{"compound": "Al₃P₂As", "space_group": "Imm2", "method": "DFT-PBEsol", "theoretical band gap [eV]": 1.3}
{"compound": "L11 PtCu", "space_group": "R3̄m", "method": "DFT-PBE", "resistivity times mean free path, ρλ (in the basal plane) [10⁻¹⁶ Ω m²]": 6.686, "resistivity times mean free path, ρλ (along c) [10⁻¹⁶ Ω m²]": 15.23}
{"compound": "wurtzite AlN", "space_group": "P63mc", "system": "-1% biaxial strain in the (0001) plane", "method": "DFT (LDA)", "hole mass (harmonic mean over directions) [m_e]": 0.695, "energy relative to the unstrained cell [meV/atom]": 3.194, "mean in-plane stress, positive in tension [GPa]": -4.917}
{"compound": "CdCl₂", "space_group": "R3̄m", "system": "+2.4% uniaxial strain along [11-20]", "method": "PBE+D4", "remark": "without LO-TO splitting", "highest zone-center phonon frequency [cm⁻¹]": 219}
{"compound": "K₄H₃Br", "space_group": "Pm3̄m", "method": "HSE06@PBE", "theoretical band gap [eV]": 4.2}
{"compound": "WC-type NbN", "method": "PET-OMat-S (machine-learned potential)", "volume [Å³ per atom]": 11, "experiment": "volume = 10.44 Å³/atom (diffraction)"}
{"compound": "Ge₅Si", "space_group": "P3m1", "system": "+2.25% biaxial strain in the (11-20) plane", "method": "DFT-PBEsol", "energy relative to the unstrained cell [meV/atom]": 11.04, "mean in-plane stress, positive in tension [GPa]": 3.352}
{"compound": "Pb", "space_group": "Fm-3m", "system": "at 1 GPa", "method": "PET-OMAD-S (machine-learned potential)", "shear modulus (Hill average) [GPa]": 9.00, "Young's modulus (Hill average) [GPa]": 25.27, "elastic constant C11 [GPa]": 49.81, "elastic constant C12 [GPa]": 40.91, "elastic constant C44 [GPa]": 14.38, "Poisson's ratio (Hill average)": 0.404, "experiment": "Pb (Fm-3m) at ambient pressure: shear modulus = 5.4 GPa, Young's modulus = 16 GPa (thin rod), C11 = 50 GPa (298 K, rounded, listed as longitudinal stiffness), C44 = 14 GPa (single crystal, 298 K); Pb (fcc, Fm-3m) at ambient pressure: C12 = 39 GPa, Poisson's ratio = 0.434 (polycrystal, derived from measured Young's and bulk moduli)"}
{"compound": "AlCu", "space_group": "R3̄m", "method": "DFT-PBEsol", "density of states within about 0.2 eV of the Fermi level [states/eV per atom]": 0.311, "mean Fermi velocity [10⁵ m/s]": 9.468, "Drude plasma energy (mean over directions) [eV]": 8.329, "Drude plasma energy (in the basal plane) [eV]": 8.695, "Drude plasma energy (along c) [eV]": 7.543, "resistivity times mean free path, ρλ (mean over directions) [10⁻¹⁶ Ω m²]": 7.474}
{"compound": "B2 CoAl", "system": "+2.25% uniaxial strain along [110], other dimensions held", "method": "DFT-PBEsol", "mean distance to the nearest neighbour [Å]": 2.444, "shortest distance from Co to its first shell of neighbours [Å]": 2.444, "longest distance from Co to its first shell of neighbours [Å]": 2.481}
{"compound": "L12 ScPt₃", "method": "DFT-r2SCAN", "volume [Å³ per atom]": 16, "experiment": "volume = 15.50 Å³/atom (diffraction)"}
{"compound": "ordered In₀.₂₅Al₀.₇₅P", "space_group": "R3m", "system": "on the lattice of InAl3As4", "method": "B3LYP", "theoretical band gap [eV]": 2.5}
{"compound": "TiNb₂CN₂", "space_group": "P6̄m2", "method": "DFT-PBEsol", "resistivity times mean free path, ρλ (along c) [10⁻¹⁶ Ω m²]": 12.33, "Poisson's ratio (Hill average)": 0.263, "longitudinal speed of sound in a polycrystal [km/s]": 8.504, "transverse speed of sound in a polycrystal [km/s]": 4.825, "elastic Debye temperature [K]": 729.3}
{"compound": "Al", "space_group": "I4/mmm", "method": "DFT-PBE", "density of states within about 0.4 eV of the Fermi level [states/eV per atom]": 0.386}
{"compound": "alpha-GeTe", "space_group": "R3m", "system": "+1% biaxial strain in the (0001) plane", "method": "DFT-PBEsol", "bulk modulus [GPa]": 42, "experiment": "unstrained GeTe (R3m): bulk modulus = 35 GPa (synchrotron powder XRD in a diamond anvil cell)"}
{"compound": "delafossite ScCuO2", "space_group": "R-3m", "system": "+2% biaxial strain in the (10-10) plane", "method": "DFT-PBEsol", "mean electron effective mass [electron masses]": 0.69}